Relaxed structures from a DFT study of interstitial Ag in RuSi (P213)

They can include metastable forms and reference structures, such as a clean host or a free molecule. Learned potentials proposed many of the starting structures, and made any amorphous part.

A periodic cell (AgRu36Si36, atomic moments summing to 1 μB), relaxed in r2SCAN with forces of up to 0.12 eV/Å left:
73
Lattice="0 -4.7051 -9.4102 -9.4102 0 4.7051 -4.7051 9.4102 0" pbc="T T T"
Ru -5.244 2.898 -7.587
Si -2.719 -2.754 -7.522
Si -5.065 5.077 -6.677
Si -5.151 -4.328 -6.629
Ru -2.891 -0.552 -6.573
Si -5.112 0.448 -6.619
Ru -7.601 -0.521 -6.495
Ru -7.62 4.158 -6.523
Ru -1.646 -2.982 -5.386
Si -4.57 -2.003 -5.427
Ru -6.614 -2.949 -5.297
Ru -11.196 1.78 -5.264
Ru -6.543 1.858 -5.274
Si -8.995 -1.933 -5.138
Si -9.004 2.802 -5.145
Si -4.326 2.883 -5.118
Si -1.3 -0.426 -4.817
Si -11.346 -0.42 -4.303
Si -6.601 -0.367 -4.293
Si -11.374 4.275 -4.29
Si -6.641 4.315 -4.322
Ru -8.811 0.59 -4.197
Ru -4.285 0.768 -4.187
Ru -8.843 5.291 -4.207
Ru -8.87 -4.155 -4.148
Ru -4.099 5.237 -4.131
Ag -3.058 -1.376 -3.927
Ru -5.381 -1.86 -2.873
Ru -9.922 -1.743 -2.944
Ru -9.952 2.926 -2.94
Ru -5.316 2.986 -2.898
Ru -5.24 7.553 -2.869
Si -7.537 -2.753 -2.758
Si -12.163 1.949 -2.772
Si -2.741 1.882 -2.766
Si -7.466 1.96 -2.782
Si -7.482 6.396 -2.448
Si -9.756 0.547 -2.089
Si -5.109 0.408 -1.951
Si -9.852 5.138 -1.974
Si -5.071 5.137 -1.897
Ru -7.604 -0.527 -1.787
Ru -7.636 4.143 -1.769
Ru -2.885 4.123 -1.797
Ru -12.282 4.16 -1.809
Ru -2.886 -0.516 -1.575
Ru -11.136 1.83 -0.573
Ru -6.486 1.8 -0.58
Ru -1.796 1.819 -0.525
Ru -11.212 6.493 -0.534
Si -8.86 -2.019 -0.403
Si -8.97 2.782 -0.372
Si -4.293 2.777 -0.436
Ru -6.466 6.46 -0.437
Si -9.028 7.472 -0.395
Si -4.278 7.469 -0.391
Si -6.584 -0.401 0.402
Si -11.318 4.267 0.414
Si -6.684 4.285 0.448
Si -6.633 9.047 0.534
Ru -8.755 0.548 0.575
Ru -4.169 0.602 0.61
Ru -8.876 5.264 0.578
Ru -4.126 5.269 0.567
Ru -5.294 2.926 1.75
Ru -9.954 2.877 1.826
Ru -9.98 7.603 1.797
Si -7.502 1.989 1.937
Si -7.48 6.656 1.938
Si -12.184 6.633 1.963
Si -9.864 0.373 2.771
Si -9.829 5.103 2.774
Ru -12.334 8.831 2.928

A periodic cell (AgRu36Si36, charge -1), relaxed in r2SCAN with forces of up to 0.13 eV/Å left:
73
Lattice="0 -4.7051 -9.4102 -9.4102 0 4.7051 -4.7051 9.4102 0" pbc="T T T"
Si -2.107 -0.574 -9.05
Ru -5.287 2.936 -7.657
Si -2.751 -2.742 -7.461
Si -2.937 2.039 -7.467
Si -5.195 0.458 -6.696
Si -5.146 5.18 -6.72
Si -5.116 -4.295 -6.646
Ru -3.042 -0.457 -6.596
Ru -7.554 -0.504 -6.511
Ru -7.606 4.18 -6.525
Ru -6.479 -2.893 -5.273
Ru -6.462 1.861 -5.301
Ru -1.8 -2.962 -5.208
Si -8.973 -1.952 -5.22
Ru -11.204 1.73 -5.214
Si -8.999 2.815 -5.165
Si -4.287 -1.948 -5.147
Si -4.272 2.81 -5.077
Si -6.592 -0.378 -4.28
Ru -8.745 0.632 -4.254
Si -11.328 4.331 -4.287
Si -6.655 4.263 -4.302
Ru -8.841 -4.161 -4.212
Ru -8.864 5.252 -4.174
Si -2.31 -0.531 -4.083
Ru -4.269 0.591 -4.096
Ru -4.115 5.163 -4.106
Ru -9.92 -1.853 -3.096
Ru -5.251 -1.846 -2.925
Ru -5.307 2.917 -2.886
Ru -9.986 2.953 -2.936
Ru -5.199 7.624 -2.924
Si -7.476 -2.744 -2.81
Si -2.757 1.958 -2.824
Si -7.44 6.61 -2.811
Si -10.349 0.698 -2.701
Si -7.486 1.914 -2.728
Si -9.809 5.141 -1.956
Si -5.171 0.383 -1.908
Si -5.137 5.103 -1.92
Ru -7.502 -0.552 -1.803
Ru -2.929 -0.564 -1.782
Ru -7.642 4.147 -1.798
Ru -2.914 4.13 -1.806
Ru -12.354 4.197 -1.841
Ag -10.045 -0.513 -0.871
Ru -1.818 1.759 -0.61
Ru -6.531 6.514 -0.601
Ru -6.479 1.816 -0.547
Ru -11.268 1.887 -0.507
Si -4.305 2.75 -0.451
Ru -11.155 6.465 -0.547
Si -4.32 7.489 -0.46
Si -8.714 -2.235 -0.402
Si -9.002 2.743 -0.404
Si -8.99 7.467 -0.404
Si -6.6 -0.399 0.424
Si -11.329 4.24 0.382
Si -6.643 4.298 0.385
Si -6.654 9.008 0.402
Ru -4.221 5.292 0.493
Ru -4.141 0.569 0.563
Ru -8.825 5.271 0.566
Ru -8.673 0.686 0.764
Ru -5.25 2.923 1.764
Ru -9.949 2.961 1.823
Ru -9.963 7.595 1.802
Si -7.473 6.674 1.917
Si -7.396 2.038 1.988
Si -12.172 6.609 1.987
Si -9.787 0.401 2.799
Si -9.79 5.144 2.774
Ru -12.257 8.814 2.958

A periodic cell (AgRu36Si36, charge +1), relaxed in r2SCAN with forces of up to 0.11 eV/Å left:
73
Lattice="0 -4.7051 -9.4102 -9.4102 0 4.7051 -4.7051 9.4102 0" pbc="T T T"
Ru -5.248 2.907 -7.66
Si -2.836 -2.774 -7.468
Si -5.034 -4.383 -6.727
Si -5.126 0.404 -6.678
Si -5.157 5.104 -6.696
Ru -7.551 -0.523 -6.528
Ru -2.923 -0.55 -6.477
Ru -7.564 4.16 -6.545
Ru -6.316 -3.094 -5.448
Si -9.435 -1.811 -5.401
Ru -1.794 -2.915 -5.268
Ru -11.196 1.806 -5.268
Ru -6.433 1.919 -5.327
Si -4.264 -1.971 -5.114
Si -8.999 2.839 -5.127
Si -4.255 2.798 -5.089
Si -11.352 -0.364 -4.263
Si -1.907 -0.424 -4.294
Si -11.343 4.263 -4.333
Si -6.595 4.291 -4.308
Ru -8.863 -4.176 -4.227
Si -6.357 0.019 -4.166
Ru -4.096 0.555 -4.15
Ru -8.864 0.682 -4.156
Ru -8.79 5.219 -4.156
Ru -4.156 5.259 -4.156
Ag -7.727 -1.676 -4.048
Ru -5.235 -1.878 -2.889
Ru -10.087 -1.83 -2.892
Ru -9.99 2.93 -2.903
Ru -5.262 2.883 -2.888
Ru -5.271 7.59 -2.919
Si -12.172 1.92 -2.775
Si -2.796 1.964 -2.803
Si -7.477 6.618 -2.773
Si -7.49 1.964 -2.724
Si -7.581 -3.05 -2.357
Si -9.824 0.395 -1.94
Si -5.113 0.36 -1.891
Si -9.786 5.125 -1.943
Si -5.1 5.099 -1.944
Ru -2.915 -0.6 -1.811
Ru -12.313 4.109 -1.789
Ru -7.591 4.141 -1.791
Ru -2.877 4.169 -1.792
Ru -7.581 -0.529 -1.687
Ru -1.915 1.719 -0.623
Ru -11.196 1.784 -0.567
Ru -6.476 6.477 -0.578
Ru -6.496 1.794 -0.541
Si -4.287 2.756 -0.452
Si -9.028 -1.921 -0.397
Si -8.984 2.762 -0.441
Ru -11.148 6.438 -0.439
Si -8.961 7.434 -0.422
Si -4.282 7.475 -0.442
Si -11.369 4.26 0.443
Si -6.611 4.287 0.414
Si -6.637 8.952 0.38
Si -6.63 -0.406 0.478
Ru -4.149 0.516 0.518
Ru -4.125 5.268 0.544
Ru -8.856 0.57 0.575
Ru -8.802 5.248 0.558
Ru -9.966 2.904 1.745
Ru -5.222 2.901 1.74
Ru -9.926 7.571 1.799
Si -7.446 1.949 1.906
Si -12.161 6.609 1.936
Si -7.438 6.644 1.896
Si -9.814 0.37 2.773
Si -9.781 5.163 2.753
Ru -12.308 8.799 2.864

A periodic cell (AgRu80Si80, charge +1), relaxed in r2SCAN:
161
Lattice="4.7051 9.4102 9.4102 9.4102 -4.7051 9.4102 4.7051 9.4102 -9.4102" pbc="T T T"
Ru 6.504 8.832 -6.507
Si 5.125 7.471 -5.11
Si 7.466 8.986 -4.298
Si 7.474 13.693 -4.323
Ru 5.232 9.973 -4.204
Ru 5.274 5.263 -4.133
Ru 4.127 7.615 -2.921
Ru 8.853 7.587 -2.917
Ru 8.85 12.335 -2.938
Si 6.646 6.631 -2.754
Si 6.651 11.33 -2.828
Si 9.036 5.073 -1.97
Ru 6.447 8.899 -1.978
Si 9.018 14.556 -1.993
Si 4.303 5.104 -1.93
Si 8.938 9.789 -1.913
Ru 6.488 4.073 -1.793
Ru 11.155 8.839 -1.717
Ru 2.911 1.777 -0.568
Ru 7.654 6.305 -0.591
Ru 12.329 6.473 -0.564
Ru 7.616 11.347 -0.595
Si 5.108 2.751 -0.418
Si 9.809 7.402 -0.363
Si 5.173 7.492 -0.438
Si 9.863 12.176 -0.413
Si 7.682 13.808 0.191
Ag 7.492 8.691 0.29
Si 7.463 4.187 0.422
Si 2.769 4.289 0.417
Si 12.212 4.269 0.386
Ru 10.025 5.166 0.54
Si 12.156 8.984 0.462
Ru 10.001 14.703 0.535
Ru 0.567 0.541 0.552
Ru 5.279 5.261 0.553
Ru 5.22 10.117 0.581
Ru 9.935 9.999 0.697
Si 6.258 12.259 1.299
Si 7.546 10.476 1.711
Ru 8.864 2.844 1.809
Ru 4.141 2.904 1.781
Ru 4.171 7.646 1.768
Ru 13.576 7.588 1.774
Ru 8.821 12.451 1.787
Ru 8.848 17.014 1.796
Si 1.943 1.924 1.926
Si 6.719 6.575 1.942
Si 11.373 6.577 1.94
Si 11.362 16.053 1.943
Si 6.634 1.912 1.956
Ru 9.026 7.421 1.952
Si 11.361 11.367 1.956
Si 4.304 5.11 2.746
Si 4.275 0.411 2.761
Si 9.017 5.071 2.77
Si 13.705 5.095 2.76
Si 13.711 9.816 2.757
Si 9.016 14.602 2.791
Ru 6.497 4.112 2.903
Ru 11.198 4.103 2.925
Ru 11.193 13.565 2.908
Ru 6.524 8.742 2.974
Ru 11.323 8.824 2.958
Si 9.154 9.551 3.039
Ru 2.91 1.779 4.132
Ru 12.325 6.461 4.133
Ru 7.649 11.165 4.082
Ru 12.332 11.219 4.139
Ru 12.331 15.892 4.143
Ru 7.595 1.788 4.18
Ru 12.318 1.801 4.18
Ru 7.627 6.412 4.195
Si 14.522 7.461 4.245
Si 5.115 2.742 4.285
Si 9.816 2.755 4.323
Si 5.109 7.415 4.284
Si 9.876 7.368 4.297
Si 9.821 12.183 4.294
Si 14.535 12.186 4.27
Si 7.457 4.24 5.129
Si 12.175 4.27 5.12
Si 12.202 9.023 5.14
Si 12.177 13.692 5.12
Si 7.451 -0.415 5.154
Ru 5.265 5.244 5.25
Si 7.476 8.971 5.151
Ru 5.288 9.975 5.25
Ru 14.671 9.975 5.222
Si 7.469 13.721 5.191
Ru 14.69 14.662 5.247
Ru 5.257 0.551 5.307
Ru 9.949 0.58 5.327
Ru 9.98 5.214 5.294
Ru 9.985 9.958 5.281
Ru 8.828 -1.793 6.516
Ru 8.83 2.898 6.529
Ru 4.162 7.626 6.461
Ru 8.877 7.608 6.495
Ru 13.546 7.606 6.455
Ru 8.842 12.306 6.488
Ru 13.567 12.308 6.483
Si 6.664 6.632 6.62
Si 11.333 6.635 6.624
Si 6.645 11.347 6.638
Si 11.375 11.326 6.647
Si 16.066 11.359 6.582
Si 6.621 -2.765 6.66
Si 6.621 1.928 6.673
Si 11.351 1.926 6.674
Si 13.665 5.107 7.446
Si 13.701 9.842 7.417
Si 8.978 0.4 7.514
Si 8.999 5.101 7.486
Ru 15.907 8.878 7.523
Si 8.997 9.814 7.477
Ru 11.199 -0.573 7.633
Ru 6.496 4.146 7.619
Ru 11.196 4.118 7.641
Ru 6.508 8.843 7.599
Ru 11.205 8.851 7.609
Ru 15.928 13.538 7.579
Ru 7.627 6.497 8.833
Ru 12.271 6.5 8.827
Si 14.348 7.535 8.775
Ru 17.054 11.253 8.802
Ru 7.586 1.78 8.884
Ru 12.348 1.781 8.859
Ru 12.372 11.17 8.858
Si 9.824 -1.958 8.989
Si 9.811 2.752 8.998
Si 5.141 7.495 8.989
Si 9.82 7.471 8.991
Si 14.572 12.152 9.002
Si 7.485 4.297 9.818
Si 12.187 4.297 9.825
Si 7.475 8.987 9.815
Si 12.135 9.003 9.82
Ru 9.971 0.563 9.973
Ru 9.965 5.259 9.967
Ru 14.753 9.886 9.954
Ru 9.967 9.971 9.965
Ru 8.851 2.922 11.198
Ru 8.847 7.612 11.198
Ru 13.432 7.67 11.229
Si 11.375 1.948 11.316
Si 11.275 6.636 11.386
Si 16.051 11.336 11.37
Si 9.001 5.114 12.18
Si 13.76 5.135 12.192
Si 13.666 9.862 12.206
Ru 11.208 -0.572 12.307
Ru 11.215 4.14 12.31
Ru 11.163 8.864 12.362
Ru 15.86 8.93 12.459
Ru 12.324 1.78 13.521
Ru 12.323 6.5 13.549
Si 9.815 7.467 13.718
Si 14.522 7.472 13.731
Si 12.19 4.293 14.505
Si 13.709 5.118 16.866

A periodic cell (AgRu80Si80, charge -1), relaxed in r2SCAN:
161
Lattice="4.7051 9.4102 9.4102 9.4102 -4.7051 9.4102 4.7051 9.4102 -9.4102" pbc="T T T"
Ru 6.49 8.797 -6.49
Si 5.106 7.461 -5.129
Si 7.467 8.956 -4.261
Ru 5.271 10.005 -4.172
Si 7.513 13.753 -4.214
Ru 5.275 5.278 -4.147
Ru 4.157 7.655 -2.959
Ru 8.87 7.617 -2.907
Ru 8.882 12.33 -2.89
Si 6.647 6.653 -2.777
Si 6.664 11.35 -2.769
Si 4.274 5.112 -1.963
Si 8.981 5.104 -1.947
Si 9.027 9.824 -1.918
Si 9.004 14.549 -1.929
Ru 6.491 4.157 -1.783
Ru 6.512 8.866 -1.812
Ru 11.226 8.859 -1.749
Ru 12.204 6.422 -0.626
Ru 7.617 6.511 -0.578
Ru 7.628 11.206 -0.563
Si 5.157 2.735 -0.416
Si 5.17 7.522 -0.399
Si 9.822 7.459 -0.422
Si 9.83 12.193 -0.414
Si 7.495 4.289 0.4
Si 12.16 4.251 0.392
Si 7.483 9.005 0.403
Si 7.47 13.701 0.417
Ru 0.538 0.502 0.514
Si 12.177 9.092 0.49
Ru 9.932 5.232 0.554
Ru 5.319 5.289 0.576
Ru 5.281 9.971 0.558
Ru 9.958 9.981 0.57
Ru 9.973 14.697 0.558
Ag 1.676 3.018 0.655
Si 3.017 4.783 0.667
Ru 4.206 2.863 1.805
Ru 8.827 2.892 1.784
Ru 4.129 7.625 1.806
Ru 8.843 7.619 1.777
Ru 8.847 12.333 1.788
Ru 8.825 17.02 1.806
Si 6.62 1.939 1.945
Si 6.645 6.671 1.948
Ru 13.424 7.508 1.851
Si 6.649 11.35 1.938
Si 11.348 11.369 1.929
Si 11.367 16.026 1.935
Si 11.265 6.604 1.965
Si 1.676 1.689 2.43
Si 4.321 0.43 2.75
Si 13.619 5.099 2.741
Si 13.745 9.79 2.731
Si 4.307 5.099 2.849
Si 8.969 5.098 2.763
Si 8.994 9.819 2.766
Si 9 14.535 2.765
Ru 11.175 4.127 2.903
Ru 6.503 4.158 2.931
Ru 11.187 8.835 2.906
Ru 6.495 8.857 2.918
Ru 11.206 13.565 2.912
Ru 7.621 1.797 4.14
Ru 12.314 1.785 4.138
Ru 7.616 6.502 4.133
Ru 7.624 11.198 4.135
Ru 12.349 11.178 4.102
Ru 12.269 6.476 4.186
Ru 12.334 15.908 4.154
Ru 2.992 1.726 4.25
Si 5.157 2.748 4.299
Si 9.811 2.773 4.289
Si 5.13 7.5 4.318
Si 9.822 7.453 4.27
Si 14.451 7.533 4.265
Si 9.836 12.17 4.257
Si 14.526 12.184 4.289
Si 7.48 -0.401 5.109
Si 7.471 4.306 5.124
Si 12.152 4.279 5.109
Si 7.469 8.997 5.123
Si 12.191 8.992 5.103
Si 7.467 13.707 5.133
Si 12.172 13.7 5.114
Ru 9.996 9.966 5.222
Ru 5.314 0.554 5.302
Ru 9.959 0.583 5.255
Ru 9.945 5.246 5.251
Ru 5.268 5.282 5.274
Ru 5.263 9.987 5.273
Ru 14.685 9.982 5.274
Ru 14.672 14.671 5.26
Ru 8.891 12.326 6.436
Ru 8.841 -1.776 6.452
Ru 8.84 2.927 6.495
Ru 4.149 7.635 6.52
Ru 8.864 7.585 6.466
Ru 13.577 7.618 6.488
Ru 13.53 12.319 6.476
Si 6.61 -2.75 6.602
Si 11.375 1.945 6.615
Si 6.637 1.968 6.647
Si 6.659 6.626 6.645
Si 11.367 6.619 6.622
Si 16.065 11.34 6.644
Si 6.673 11.357 6.625
Si 11.341 11.358 6.624
Si 13.718 5.14 7.436
Si 9.092 9.734 7.376
Si 9.023 0.512 7.456
Si 8.996 5.135 7.459
Si 13.707 9.82 7.458
Ru 11.256 -0.526 7.563
Ru 6.498 4.181 7.617
Ru 11.205 4.17 7.583
Ru 6.511 8.801 7.582
Ru 11.246 8.818 7.594
Ru 15.916 8.847 7.62
Ru 15.869 13.507 7.611
Ru 7.817 11.025 8.666
Si 9.3 -1.643 8.753
Ru 7.566 1.855 8.843
Ru 12.4 1.92 8.789
Ru 12.35 6.49 8.838
Ru 12.328 11.19 8.827
Ru 7.643 6.503 8.853
Ru 17.025 11.192 8.858
Si 9.786 2.862 8.965
Si 5.11 7.499 9.001
Si 9.846 7.482 9.003
Si 14.543 7.467 8.994
Si 14.514 12.158 8.991
Si 7.468 4.313 9.822
Si 12.189 4.301 9.809
Si 7.477 8.977 9.8
Si 12.213 8.98 9.804
Ru 9.913 0.707 9.869
Ru 9.992 5.283 9.961
Ru 10.034 9.923 9.965
Ru 14.674 9.962 9.967
Ru 8.842 2.953 11.192
Ru 8.848 7.621 11.214
Ru 13.562 7.607 11.201
Si 16.04 11.336 11.348
Si 11.303 1.948 11.419
Si 11.356 6.644 11.353
Si 9.003 5.138 12.171
Si 13.698 5.117 12.173
Si 13.695 9.815 12.174
Ru 11.196 4.16 12.321
Ru 11.21 8.839 12.331
Ru 15.906 8.85 12.328
Ru 11.327 -0.497 12.447
Ru 12.339 1.857 13.601
Ru 12.324 6.489 13.555
Si 9.832 7.473 13.703
Si 14.536 7.462 13.674
Si 12.173 4.287 14.538
Si 13.73 5.109 16.91

A periodic cell (AgRu80Si80, atomic moments summing to 1 μB), relaxed in r2SCAN with forces of up to 0.11 eV/Å left:
161
Lattice="4.7051 9.4102 9.4102 9.4102 -4.7051 9.4102 4.7051 9.4102 -9.4102" pbc="T T T"
Ru 6.489 8.798 -6.489
Si 5.102 7.461 -5.122
Ru 7.681 11.147 -5.137
Si 7.458 8.955 -4.254
Ru 5.263 9.988 -4.154
Si 7.488 13.733 -4.215
Ru 5.27 5.276 -4.146
Ru 4.146 7.649 -2.952
Ru 8.861 7.618 -2.908
Ru 8.877 12.332 -2.88
Si 6.64 6.649 -2.771
Si 6.654 11.348 -2.757
Si 4.271 5.119 -1.964
Si 8.979 5.11 -1.943
Si 9.013 9.829 -1.926
Si 9.005 14.545 -1.928
Ru 6.485 4.157 -1.779
Ru 6.507 8.863 -1.804
Ru 11.208 8.861 -1.77
Ru 12.183 6.428 -0.622
Ru 7.613 6.511 -0.572
Ru 7.622 11.203 -0.556
Si 5.15 2.734 -0.415
Si 5.166 7.527 -0.393
Si 9.813 7.465 -0.422
Si 9.825 12.192 -0.413
Si 7.495 4.286 0.402
Si 12.148 4.251 0.398
Si 7.477 9.006 0.411
Si 7.468 13.702 0.418
Ru 0.529 0.52 0.504
Si 12.159 9.063 0.45
Si 3.039 4.753 0.574
Ru 9.928 5.234 0.559
Ru 5.317 5.288 0.574
Ru 5.275 9.973 0.565
Ru 9.962 9.984 0.565
Ru 9.968 14.691 0.557
Ag 1.677 3.033 0.662
Ru 4.187 2.861 1.819
Ru 8.831 2.897 1.789
Ru 4.138 7.631 1.812
Ru 8.843 7.622 1.78
Ru 13.425 7.575 1.812
Ru 8.846 12.333 1.789
Ru 8.831 17.026 1.799
Si 6.626 1.935 1.946
Si 6.648 11.351 1.94
Si 11.343 11.365 1.937
Si 11.36 16.024 1.935
Si 11.27 6.621 1.955
Si 6.646 6.671 1.952
Si 1.795 1.664 2.376
Si 13.642 5.111 2.732
Si 13.714 9.809 2.75
Si 4.321 0.429 2.763
Si 4.3 5.095 2.831
Si 8.974 5.1 2.768
Si 8.991 9.825 2.764
Si 8.995 14.535 2.764
Ru 11.183 4.134 2.902
Ru 6.497 4.151 2.927
Ru 11.18 8.843 2.912
Ru 6.497 8.857 2.924
Ru 11.196 13.565 2.915
Ru 7.623 1.796 4.142
Ru 12.314 1.789 4.134
Ru 7.616 6.494 4.134
Ru 7.619 11.199 4.138
Ru 12.336 11.189 4.117
Ru 12.293 6.488 4.158
Ru 12.325 15.909 4.153
Si 5.152 2.759 4.311
Si 9.816 2.773 4.288
Si 5.121 7.484 4.303
Si 9.82 7.456 4.272
Si 14.477 7.5 4.295
Si 9.83 12.171 4.261
Si 14.519 12.184 4.294
Si 7.47 -0.398 5.109
Si 7.47 4.298 5.123
Si 12.167 4.291 5.103
Si 7.466 8.996 5.126
Si 12.189 8.995 5.107
Si 7.47 13.709 5.129
Si 12.167 13.701 5.116
Ru 9.959 5.253 5.248
Ru 9.991 9.966 5.23
Ru 5.302 0.56 5.294
Ru 9.961 0.579 5.26
Ru 5.265 5.272 5.273
Ru 5.256 9.986 5.272
Ru 14.674 9.986 5.287
Ru 14.665 14.672 5.26
Ru 8.836 -1.781 6.446
Ru 8.886 12.327 6.44
Ru 8.846 2.926 6.494
Ru 4.14 7.624 6.502
Ru 8.86 7.583 6.469
Ru 13.566 7.614 6.492
Ru 13.526 12.325 6.483
Si 6.599 -2.748 6.597
Si 11.359 1.958 6.613
Si 6.655 6.621 6.641
Si 11.36 6.622 6.63
Si 16.056 11.341 6.646
Si 6.674 11.353 6.616
Si 11.337 11.358 6.63
Si 6.646 1.955 6.651
Si 9.086 9.734 7.381
Si 9.024 0.482 7.463
Si 8.992 5.135 7.456
Si 13.708 5.131 7.453
Si 13.7 9.818 7.468
Ru 11.255 -0.521 7.574
Ru 6.5 4.166 7.619
Ru 11.198 4.179 7.587
Ru 6.5 8.797 7.579
Ru 11.239 8.82 7.603
Ru 15.909 8.846 7.624
Ru 15.868 13.511 7.611
Si 9.359 -1.777 8.722
Ru 7.803 11.021 8.669
Ru 7.597 1.831 8.847
Ru 12.386 1.938 8.794
Ru 12.344 6.495 8.847
Ru 12.322 11.194 8.834
Ru 7.636 6.5 8.852
Ru 17.024 11.193 8.854
Si 9.798 2.856 8.983
Si 5.109 7.489 8.995
Si 9.839 7.479 9.005
Si 14.537 7.47 8.998
Si 14.511 12.16 8.992
Si 7.465 4.309 9.823
Si 12.184 4.307 9.818
Si 7.472 8.967 9.794
Si 12.206 8.986 9.813
Ru 9.942 0.702 9.936
Ru 9.984 5.283 9.969
Ru 10.026 9.928 9.972
Ru 14.672 9.966 9.97
Ru 8.831 2.957 11.2
Ru 8.841 7.624 11.215
Ru 13.56 7.613 11.204
Si 16.042 11.342 11.345
Si 11.321 1.967 11.404
Si 11.353 6.646 11.351
Si 8.999 5.137 12.178
Si 13.701 5.121 12.181
Si 13.698 9.819 12.177
Ru 11.196 4.155 12.329
Ru 11.206 8.84 12.331
Ru 15.906 8.851 12.328
Ru 11.247 -0.529 12.448
Ru 12.327 1.82 13.582
Ru 12.318 6.492 13.553
Si 9.822 7.474 13.701
Si 14.533 7.463 13.671
Si 12.168 4.291 14.539
Si 13.709 5.096 16.9

A periodic cell (AgRu36Si36, charge +1), relaxed in r2SCAN with forces of up to 0.14 eV/Å left:
73
Lattice="0 -4.7051 -9.4102 -9.4102 0 4.7051 -4.7051 9.4102 0" pbc="T T T"
Ru -5.244 2.87 -7.556
Ru -5.25 -1.765 -7.506
Si -2.713 -2.759 -7.407
Si -5.055 0.424 -6.587
Si -5.101 5.077 -6.609
Si -5.112 -4.393 -6.467
Ru -7.652 -0.569 -6.541
Ru -2.833 -0.568 -6.47
Ru -7.574 4.05 -6.389
Ru -6.546 -2.962 -5.226
Ru -1.748 -2.943 -5.239
Si -9.048 -2 -5.151
Ru -6.488 1.673 -5.171
Ru -11.201 1.775 -5.235
Si -4.277 -1.944 -5.097
Si -9.003 2.724 -5.099
Si -4.272 2.782 -5.121
Si -6.903 -0.754 -4.424
Si -11.319 -0.438 -4.276
Si -1.814 -0.449 -4.27
Si -11.375 4.261 -4.256
Si -6.63 4.306 -4.262
Ru -4.002 0.567 -4.22
Ru -4.072 5.225 -4.154
Ru -8.864 -4.181 -4.119
Ru -8.888 0.537 -4.126
Ru -8.847 5.275 -4.132
Si -5.98 0.643 -2.977
Ru -9.945 -1.835 -2.904
Ru -5.29 -1.746 -2.933
Si -2.633 1.97 -2.861
Ru -9.978 2.916 -2.901
Ru -5.3 2.978 -2.926
Ru -5.133 7.512 -2.89
Si -7.362 6.53 -2.769
Si -7.489 -2.781 -2.738
Si -12.158 1.928 -2.732
Si -7.706 2.105 -2.677
Ru -2.64 -0.77 -1.858
Si -9.845 0.369 -1.912
Si -5.06 5.133 -1.921
Si -9.821 5.155 -1.932
Ru -7.653 -0.535 -1.763
Ru -12.284 4.148 -1.784
Ru -2.903 4.125 -1.776
Ru -7.627 4.211 -1.764
Ag -4.35 0.902 -1.53
Ru -11.128 1.808 -0.564
Ru -11.182 6.528 -0.566
Ru -1.801 1.768 -0.52
Ru -6.572 1.869 -0.458
Ru -6.409 6.425 -0.504
Si -8.962 -1.985 -0.391
Si -8.962 7.54 -0.413
Si -4.251 7.45 -0.362
Si -8.952 2.785 -0.347
Si -4.281 2.887 -0.209
Si -6.593 -0.398 0.42
Si -11.283 4.303 0.399
Si -6.645 8.936 0.435
Si -6.652 4.273 0.472
Ru -8.835 0.527 0.606
Ru -4.098 5.246 0.619
Ru -8.852 5.303 0.552
Ru -4.117 0.523 0.871
Ru -9.938 2.905 1.812
Ru -9.953 7.58 1.826
Si -7.447 1.912 1.936
Si -12.15 6.624 1.954
Si -7.441 6.589 1.977
Si -9.807 0.35 2.801
Si -9.85 5.124 2.757
Ru -12.294 8.83 2.95
